First-principles data

- Ba-Y-Zn-Ag compound BaYZnAg3 [Cc, #9]: GGA-PBEsol formation energy -0.22 eV per atom
- Y-Hg-In compound Y3Hg2In [P4/mmm, #123]: r2SCAN+SOC calculated band gap 0.00 eV
- Ni-Au-Pb compound NiAuPb2 [P-3m1, #164], (10-10) biaxial strain, ε = -1.2%: HSE (remark: without LO-TO splitting) highest zone-center phonon frequency 210 cm⁻¹
- ZnCdSSe [Cm], at 1.5 GPa: r2SCAN0 calculated smallest direct gap 3.148 eV [observed: Cd0.5Zn0.5S0.5Se0.5 (wurtzite, P63mc): band gap 2.43 eV (film, 300 K, optical transmission)]